## LuPbRbF6 (space group P-6)
r2SCAN results
formation energy: -3.46 eV/atom

## U2Y5O12 (space group P1)
r2SCAN+U results
formation energy: -3.89 eV/atom

## beta-SrCN2 (space group R-3m)
HSE06 results
magnetic moment: 0.00 μB/atom

## Ga3Ta5Ti2C4 (space group Pmma)
PBEsol results
formation energy: -0.71 eV/atom

## CoNa2O3 (space group Cmc21)
r2SCAN results
volume: 14.0 Å³/atom

## NdLiSeS (10-17) surface (space group R3m)
r2SCAN results
surface energy: 0.43 J/m2

## Co2Na2O5 (space group Ccc2)
r2SCAN+U results
largest atomic moment: 2.82 μB
magnetisation: 0.00 T
lead of parallel spins over the best other order: -479 meV per magnetic atom

## GaPd (space group Pm-3m)
r2SCAN results
density: 10.03 g/cm³
energy above competing phases: 96 meV/atom
cohesive energy: 4.03 eV/atom
states at Fermi level: 0.32 per eV per atom

## AcCsF4 (space group R-3m)
r2SCAN results
electronic permittivity by r2SCAN: 2.23

## Ag3K2CsSb2 (space group R-3m)
r2SCAN results
computed band gap: 1.40 eV

## Cd2ClF3 (space group Cmcm)
HSE06 results
computed band gap: 4.34 eV

## Na2GeTeO6 (space group P-31c)
r2SCAN results
density: 4.75 g/cm³
energy above competing phases: -48 meV/atom
cohesive energy: 4.22 eV/atom

## AlCuV (space group P63/mmc)
r2SCAN results
bulk modulus: 127 GPa

## ordered HgBr0.5Cl0.5 (space group P213)
HSE06 results
computed least direct gap: 3.43 eV

## TbCd2 (space group P6/mmm)
PBE results
remark: 4f moments left out
magnetic moment: 0.00 μB/atom

## Fe2SiO4F (space group C2/c)
r2SCAN+U results
formation energy: -2.31 eV/atom

## Mg3Rh (space group P4/mmm)
r2SCAN results
volume: 18.3 Å³/atom
experiment: Mg3Rh (P63cm): volume 18.62 Å³/atom (diffraction)

## CuCsCl2 (space group Cmcm)
r2SCAN results
computed band gap: 2.46 eV

## SbSeI (space group P3m1)
diffusion Monte Carlo on cohesion (with LDA's fixed nodes) results
cohesive energy by diffusion Monte Carlo: 2.41 eV per atom

## SnThLa2S6 (space group P21/m)
r2SCAN+rVV10 results
volume: 24.9 Å³/atom

## Fe2TeO5 (space group P21)
r2SCAN+rVV10 results
formation energy: -1.39 eV/atom

## Pd2KBr5 (space group Fdd2)
r2SCAN+rVV10 results
volume: 29.3 Å³/atom

## MgSrLi2F6 (space group R-3)
HSE06 results
magnetic moment: 0.00 μB/atom

## ZnBeS2 (space group F-43m)
r2SCAN results
formation energy: -1.05 eV/atom

## EuZnSbH (space group P4/nmm)
r2SCAN results
volume: 19.9 Å³/atom

## GaBiCs2Br6 (space group Fm-3m)
rev-vdW-DF2 results
formation energy: -1.21 eV/atom

## InCuLu (space group P-62m), element: H
r2SCAN results
mean binding energy of H in the voids: 0.62 eV per atom
swelling on filling with H: 0.8 %
H atoms taken up per formula unit: 0.67
energy above rivals once filled with H: 6 meV per atom
size of the change of volume for each H atom added: 0.7 Å³

## 3C-SiC (space group F-43m)
PBE results
formation energy: -0.20 eV/atom
experiment: formation enthalpy -65.3 kJ/mol (cubic, beta, 298.15 K)

## TaHfBiO6 (space group Pna21)
r2SCAN results
magnetic moment: 0.00 μB/atom

## LiAgCoF6 (space group C2/c)
r2SCAN results
magnetic moment: 0.00 μB/atom

## HeAl2F6 (space group Fd-3m)
r2SCAN results
density: 2.55 g/cm³
energy above competing phases: 16 meV/atom
cohesive energy: 4.81 eV/atom

## LiNdS2 (space group R-3m)
r2SCAN results
formation energy: -2.05 eV/atom